compound; space group; system; functional; remark; result; experimental value
TiRuS3; P-1; -; r2SCAN+rVV10; -; volume 16.8 Å³ per atom; -
monoclinic Pb5SnO8; P2/m; -; HSE06; -; calculated band gap 2.44 eV; -
Co9Si4B2; I-42m; -; r²SCAN; -; "largest atomic moment 0.85 μB; magnetisation 0.50 T; size of the spin polarisation at Fermi level 17 %; lead of parallel spins over the best other order 44 meV per magnetic atom"; -
BiNbO3; P-1; -; r2SCAN+rVV10; -; net magnetic moment 0.00 μB per atom; -
monoclinic Rh4SbTe3; Pm; -; r²SCAN; -; formation energy -0.36 eV per atom; -
monoclinic SiS3; P21/c; -; r2SCAN+rVV10; -; calculated band gap 2.23 eV; -
trigonal CuSbSe2; P3m1; -; r2SCAN+rVV10; -; "shear modulus 25 GPa; Young's modulus 67 GPa"; CuSbSe2 (Pnma): Young's modulus = 53 GPa
monoclinic Cs4NaPbNS3; P21/c; -; r²SCAN; -; "density 3.95 g/cm³; energy above competing phases 62 meV/atom; cohesive energy 3.00 eV/atom"; -
orthorhombic TiV3N4; Cmmm; -; r²SCAN; -; volume 9.1 Å³ per atom; -
rhombohedral SiBI7(2-1-13) surface; R3; -; r²SCAN; -; surface energy 0.03 J/m²; -
TiMnSi; Pnma; -; r²SCAN; -; volume 14.2 Å³ per atom; -
triclinic Sr2ZnI6; P-1; -; r²SCAN; -; volume 43.1 Å³ per atom; -
orthorhombic NiW2O7; Pnna; -; r2SCAN+U+rVV10; the magnetic order is undecided; net magnetic moment 0.00 μB per atom; -
Fe3RhO6; Cm; (20-1) surface; r2SCAN+U; may be polar; surface energy 0.98 J/m²; -
monoclinic TaNb2Se5; Cm; -; r2SCAN+rVV10; -; volume 20.4 Å³ per atom; -
monoclinic Ge3Se7; Cc; -; r2SCAN+rVV10; -; volume 27.3 Å³ per atom; -
cubic V2FeCo; Fm-3m; -; r2SCAN+rVV10; -; net magnetic moment 0.70 μB per atom; -
RaGeF6; F-43m; (110) surface; r²SCAN; -; surface energy 0.23 J/m²; -
FeS; I-4m2; -; r2SCAN+rVV10; -; net magnetic moment 0.00 μB per atom; -
rhombohedral WMo2N6; R32; -; r²SCAN; -; net magnetic moment 0.00 μB per atom; -
FeCo2B; Pnma; (201) surface; r²SCAN; -; work function 4.69 eV; -
tetragonal Ca4IrAlSi2(211) surface; I4/mcm; -; r²SCAN; -; surface energy 0.71 J/m²; -
orthorhombic HoNiPb5; Pmm2; -; r²SCAN; -; formation energy -0.19 eV per atom; -
Sr3B14F6; Cmcm; -; r2SCAN+rVV10; -; volume 10.9 Å³ per atom; -
tetragonal Tl4HgPdSe4; I-4; -; r2SCAN+rVV10; -; "density 8.49 g/cm³; energy above competing phases 83 meV/atom; cohesive energy 2.86 eV/atom"; -
rhombohedral MgTcO3; R3c; -; r²SCAN; -; "largest atomic moment 1.59 μB; magnetisation 0.00 T; lead of parallel spins over the best other order -130.9 meV per magnetic atom"; -
CoSnF7; P-1; -; r2SCAN+U+rVV10; -; "largest atomic moment 2.97 μB; magnetisation 0.00 T; lead of parallel spins over the best other order -3 meV per magnetic atom"; -
monoclinic Cu2O(SeO4); C2/c; -; r²SCAN; -; "shear modulus 35 GPa; Young's modulus 95 GPa"; -
hexagonal Sc2BiTe; P63/mmc; -; r²SCAN; -; "shear modulus 38 GPa; Young's modulus 96 GPa"; -
BiMoO3; Fd-3m; -; r2SCAN+rVV10; -; "density 8.41 g/cm³; energy above competing phases 156 meV/atom; cohesive energy 5.04 eV/atom; states at Fermi level 0.18 per eV per atom"; -
hexagonal Cs2Na2Tc2O3(PO4)2; P63/m; -; HSE06; -; net magnetic moment 0.00 μB per atom; -
orthorhombic ZrRu2O6; Pmn21; -; PET-OMat, harmonic, on a structure that the potential relaxed and DFT didn't; -; "lowest optical phonon at Γ (negative if imaginary) by a learned potential 32 cm⁻¹; highest phonon at Γ without the LO shift by a learned potential 766 cm⁻¹; lowest phonon among the waves that double the cell (negative if imaginary) by a learned potential 15 cm⁻¹; most imaginary phonon (negative, or 0 if there is none) by a learned potential 0 cm⁻¹; top of the phonon spectrum by a learned potential 780 cm⁻¹; mean phonon frequency by a learned potential 380 cm⁻¹"; -